DFT results

With HSEsol, we obtain for Fe4O5 [Cmcm, No. 63] a calculated energy band gap of 0.00 eV.
Experimentally, SnNb2O6 (C2/c) has a band gap of 2.4 eV. With HSE06 with spin-orbit coupling, we obtain for SnNb2O6 [C2/c] (on the r2SCAN structure) a calculated energy band gap of 2.50 eV.
As measured, Nb2Bi2SrO9 (Cmc21) has a band gap of 3.43 eV (orthorhombic). With HISS, we obtain for Nb2Bi2SrO9 [Cmc2_1, No. 36] (on the r2SCAN structure) a calculated energy band gap of 4.18 eV.
In the lab, SnAg2BaS4 (I222) shows a band gap of 1.88 eV (orthorhombic, single crystal). With an optimally tuned hybrid with spin-orbit coupling, we obtain for SnAg2BaS4 [I222, No. 23] (on the r2SCAN structure) a calculated energy band gap of 1.80 eV.
Experiment gives LaGaO3 (Pnma) a band gap of 4.4 eV (orthorhombic perovskite). Calculations on orthorhombic LaGaO3 [Pnma] with HSEsol yield a calculated energy band gap of 5.66 eV.
Calculations on cubic perovskite MnTlCl3 [Pm-3m, No. 221] with RPBE yield a calculated energy band gap of 2.83 eV.
Experimentally, CuSCN (phase not stated) has a band gap of 3.4 eV (p-type). With revTPSS, we obtain for alpha-CuSCN a calculated energy band gap of 2.44 eV.
With B3LYP, we obtain for Li2WO6Te [P2_1/c, No. 14] a calculated energy band gap of 5.34 eV.
When FeOCl (Pmmn) is measured, the band gap is 1.9 eV. With PBEsol with its own U and V, we obtain for FeOCl [Pmmn, No. 59] (on the r2SCAN+U+rVV10 structure) a calculated energy band gap of 2.37 eV.
In experiments on RuSe2 (Pa-3), the optical gap is 1.0 eV (298 K). With HSE06 hybrid DFT, we obtain for cubic RuSe2 (on the r2SCAN structure) a calculated energy band gap of 1.26 eV.
Experiment gives SnCdCu2Se4 (I-42m) a band gap of 0.96 eV. Calculations on stannite-type SnCdCu2Se4 with AM05 yield a calculated energy band gap of 0.00 eV.
Calculations on BiVO8Se2 [P2_1/c, No. 14] with rev-vdW-DF2 yield a calculated energy band gap of 2.22 eV.
Calculations on scheelite GdLiF4 with r2SCAN+D3 yield a calculated energy band gap of 6.59 eV.
When MgSr2Si2O7 (P-421m) is measured, the optical gap is 7.0 eV (roughly, between 10 K and room temperature, from the excitation spectra of Eu²⁺). Calculations on Sr-åkermanite (MgSr2Si2O7) with DFT-LDA yield a calculated energy band gap of 4.64 eV.
With vdW-DF3-opt2, we obtain for cubic perovskite MnKF3 [Pm-3m, No. 221] a calculated energy band gap of 2.33 eV.
Calculations on KIO4 [I4_1/a, No. 88] with HSEsol yield a calculated energy band gap of 4.54 eV.
As measured, K4Nb6O17 (Pna21) has a band gap of 3.3 eV (approximate value). Calculations on K4Nb6O17 [Pna21] with PBE0 yield a calculated energy band gap of 5.15 eV.
Experiment gives Hg3Tl2Se4 (C2/c) an optical gap of 1.57 eV (at an unstated temperature). Calculations on Hg3Tl2Se4 [C2/c, No. 15] (on the r2SCAN+rVV10 structure) with mBJ yield a calculated energy band gap of 1.62 eV.
With LC-ωPBE, we obtain for orthorhombic InLaO3 [Pnma, No. 62] (on the r2SCAN structure) a calculated energy band gap of 9.66 eV.
Calculations on GaBr3 [P2_1/c, No. 14] with HSEsol yield a calculated energy band gap of 4.63 eV.
As measured, SnCdP2 (I-42d) has a band gap of 1.17 eV (chalcopyrite, direct, lowest interband transition A). Calculations on SnCdP2 chalcopyrite (on the r2SCAN+rVV10 structure) with HSE06 hybrid DFT yield a calculated energy band gap of 1.19 eV.
Experiment gives SrNa2GeS4 (R3c) a band gap of 3.8 eV (powder, optical absorption edge). With DD-r2SCANH with spin-orbit coupling, we obtain for SrNa2GeS4 [R3c, No. 161] (on the r2SCAN structure) a calculated energy band gap of 4.77 eV.
When MoSe2 (P63/mmc) is measured, the band gap is 1.1 eV (layer-type). Calculations on 2H-MoSe2 [P6_3/mmc, No. 194] (on the r2SCAN+rVV10 structure) with CAM-B3LYP yield a calculated energy band gap of 3.80 eV.
With B3LYP, we obtain for Mn3O4 [I41/amd] a calculated energy band gap of 3.19 eV.